Simulation summary

LDA predicts that MnMgF₆ [Fm-3m] (90° magnetic spiral) has a largest spin moment on one atom of 2.564 μB and an energy relative to the parallel start of -4.853 meV per Mn atom.

Experiment gives Ta2NiO6 (tri-rutile, P42/mnm) an ordered moment of 1.93 μB (for Ni, 2 K, neutron powder diffraction). r2SCAN predicts that Ta₂NiO₆ [Cmmm] (remark: not the ground state) has a largest spin moment on one atom of 1.671 μB.